DFT results

crystal & symmetry & case & measured & theory & remark & result \\
\hline
InB$_{2}$N$_{3}$ & #156 & [0001] axis strained by -3.6%, remaining dimensions unchanged & - & PBEsol & - & effective mass of electrons 0.46 m_0 \\
Ce$_{2}$BiO$_{2}$ & #139 & - & volume = 22.35 Å³/atom (diffraction) & PET-OMat-S (machine-learned potential) & - & volume per atom 21.3 Å³/atom \\
Ti$_{3}$Sn$_{3}$S$_{2}$O$_{2}$ & #5 & - & - & PBE & - & average distance from the Sn site to the atoms in its nearest-neighbour shell 2.905 Å \\
SnSi$_{2}$Ge$_{3}$ & #119 & +1.5% biaxial strain parallel to (001) & - & GFN1-xTB (tight binding) & - & lowest ω$_{opt}$(Γ) (< 0 if imaginary) 48.66 1/cm \\
Ga$_{3}$PAs$_{2}$ & #9 & - & - & PBEsol & - & E$_{f}$ -0.34 eV atom⁻¹ \\
Sr$_{2}$PbMgNb$_{2}$O$_{9}$ & #164 & P = 5 GPa & - & PBE & - & volumetric strain -3.342 % \\
Zn$_{2}$SiO$_{4}$ & #122 & +3.6% uniaxial strain parallel to [001] & - & PBEsol & doubtful & hole effective mass m$_{h}$* harmonically averaged over directions 3.528 m_0 \\
Ge$_{2}$Ga$_{2}$Se$_{5}$ & #164 & - & - & rev-vdW-DF2 & - & E$_{f}$ -0.34 eV atom⁻¹ \\
Li$_{2}$TaNbO$_{6}$ & #146 & - & - & LDA & - & E$_{f}$ -3.13 eV atom⁻¹ \\
HfSn$_{2}$GeO$_{8}$ & #35 & +3% uniaxial strain parallel to [100] & - & HSE06@PBE & - & calculated VBM–CBM gap 3.62 eV \\
YScO$_{3}$ & #156 & - & - & PBE0 & - & calculated lowest direct bandgap 6.371 eV \\
CSi$_{7}$ & #38 & - & - & AM05 & - & density of states within about 0.2 eV of the Fermi energy 0.104 states/eV per atom \\